First-principles data

PBE predicts that Be3In (space group P-6m2) has a density of states within about 0.2 eV of the Fermi level of 0.316 states/eV per atom and a mean Fermi velocity of 8.028 10⁵ m/s.
TPSS gives ordered AlSe₀.₇₅S₀.₂₅ (space group #156) a mean electron effective mass of 0.74 m_e.
PBE+D3 gives CaZn₂P₂ (space group #164) (ε_biax = -0.75% in the (112̄0) plane) a volume of 18.6 Å³/atom. When unstrained CaZn2P2 (P-3m1) is measured, the volume is 19.31 Å³/atom (diffraction).
LDA predicts that Sc2Ge2Se5 (space group P-3m1) has a lowest optical phonon at the zone centre (negative if imaginary) of 43.62 cm⁻¹.
PBEsol gives L21 Ru₂FeSn a volume of 14.5 Å³/atom. Experiment gives it a volume of 14.91 Å³/atom (diffraction).
optB88-vdW gives YTaBr₇Cl (space group #1) (ε_biax = -1.2% in the (100) plane) (remark: doubtful) a mean electron effective mass of 1.92 m_e.
PBEsol predicts that a 2D sheet of Sb₂S₃ (biaxial in-plane strain ε = -1%) has an ionization energy of 5.74 eV.
rev-vdW-DF2 predicts that CdGe₂SiTe₅ (space group #156) (ε_biax = -0.8% in the (0001) plane) (remark: doubtful) has an energy relative to the unstrained cell of 0.162 meV/atom.
PET-OMAD-S (machine-learned potential) gives Sn₂CSi (space group #160) (ε_biax = +1% in the (0001) plane) a volume of 21.1 Å³/atom.
RPBE gives InGaAlSb₃ (space group #44) (remark: doubtful: it includes the strain energy of another functional's geometry) an energy relative to the Cm (form 1) structure of 1.16 meV/atom.
PBE predicts that MgGeO3 (space group I4/mcm) (at 7.5 GPa) has a lattice constant a of 5.106 Å, a lattice constant c of 7.327 Å, a density of 5.040 g/cm³, a mean distance to the nearest neighbour of 1.932 Å, a shortest distance from Mg to its first shell of neighbours of 2.209 Å and a longest distance from Mg to its first shell of neighbours of 2.209 Å. Experiment gives MgGeO3 (ilmenite, R-3) at ambient pressure a density of 4.97 g/cm³.
r²SCAN gives B2 MgSc (space group Pm-3m) a density of states within about 0.2 eV of the Fermi level of 1.070 states/eV per atom and a mean Fermi velocity of 3.714 10⁵ m/s.
RPBE predicts that NiAl2 (space group Immm) (-2.4% biaxial strain in the (001) plane) has a volume of 13.6 Å³/atom.
PBEsol gives ordered Zn₀.₅Cd₀.₅Se (space group #160) a calculated smallest direct gap of 0.617 eV. As measured, Zn0.5Cd0.5Se (alloy, F-43m) has a band gap of 2.1 eV (experimental value quoted from Adachi's 2009 compilation).
PBE predicts that SnSi3Ge4 (space group P3m1) (+1% biaxial strain in the (11-20) plane, other dimensions held) has a density of states within about 0.2 eV of the Fermi level of 0.028 states/eV per atom.
GW (G0W0 from PBE) predicts that ordered Ga₀.₇₅Al₀.₂₅N (space group #215) (ε_biax = +1.6% in the (001) plane) has a calculated band gap of 3.42 eV. In the lab, Ga0.75Al0.25N (alloy, amorphous) shows an optical gap of 4.1 eV (film, from transmission cutoff near 300 nm, UV-visible transmission).
MACE-MPA-0 (machine-learned potential) gives BaPbRu₂O₆ (space group #44) a volume of 13.2 Å³/atom.
PBE gives Cu₂BC₂ (space group #139) a volume of 9.9 Å³/atom.
GFN1-xTB (tight binding) gives SnTi₃S₈ (space group #81) (remark: doubtful: it relaxed to a cell whose proportions differ from the given one's by over 8%) a hole mass (harmonic mean over directions) of 2.181 m_e, a shear modulus (Hill average) of 6.33 GPa, a Young's modulus (Hill average) of 17.16 GPa, an elastic constant C11 of 25.20 GPa and an elastic constant C12 of 14.91 GPa.
PBE+D3(BJ) gives ordered Mg₀.₅Cd₀.₅Te (space group #160) a density of 4.764 g/cm³, a mean distance to the nearest neighbour of 2.782 Å, a lattice constant a of 4.489 Å, a lattice constant c of 23.48 Å and a mean distance from the Mg site to its 4 nearest neighbours of 2.893 Å.
PBE predicts that TiCr₃Al₂C₂ (space group #156) (remark: doubtful: it includes the strain energy of another functional's geometry) has a formation energy of -0.34 eV/atom.
optB88-vdW predicts that HfSSe (space group P-3m1) has a volume of 24.2 Å³/atom.
r²SCAN gives MnFeSb (space group P-62m) (on the lattice of MnFeAs) a net magnetic moment of 1.52 μB/atom.
r²SCAN gives Au₂CuInSn (space group #156) (ε_biax = -4.5% in the (112̄0) plane) a density of states within about 0.2 eV of the Fermi level of 0.289 states/eV per atom, an energy relative to the unstrained cell of 23.30 meV/atom and a mean in-plane stress, positive in tension of -4.286 GPa.
r²SCAN predicts that Sr₂ZrTiO₆ (space group #87) has a calculated band gap of 3.18 eV.
PBE gives ordered Ge₀.₅Si₀.₅O₂ (space group #173) (ε_biax = -1.5% in the (0001) plane) a mean electron effective mass of 0.55 m_e.
PBEsol gives Pb₃SeTe₂ (space group #187) a lattice constant a of 4.387 Å, a lattice constant c of 11.52 Å, a density of 8.270 g/cm³ and a mean distance to the nearest neighbour of 3.156 Å.
PBE gives InGaPAs (space group #24) (-1.5% uniaxial strain parallel to [010]) (remark: doubtful: the gap is so narrow that the bands may be inverted) a mean electron effective mass of 0.02 m_e.
optB88-vdW gives Ru₂PtNi (space group #10) a density of states within about 0.2 eV of the Fermi level of 1.576 states/eV per atom and a mean Fermi velocity of 3.011 10⁵ m/s.
GFN1-xTB (tight binding) predicts that WS2 (space group P63/mmc) (+1.2% uniaxial strain along [11-20]) has a calculated smallest direct gap of 2.067 eV. In the lab, WS2 (P63/mmc) shows a smallest direct gap of 1.97 eV (roughly, as the A exciton's energy, at an unstated temperature, by spectroscopic ellipsometry, on exfoliated multilayer flakes).
PBEsol predicts that Mg₅ZnO₆ (space group #65) (ε_biax = +1% in the (001) plane) has a longest distance from Zn to its first shell of neighbours of 2.163 Å and a strain normal to the (001) plane of -0.685 %.
r²SCAN+rVV10 gives SrCaTi₂O₆ (space group #99) (remark: doubtful: it includes the strain energy of another functional's geometry) a formation energy of -3.51 eV/atom.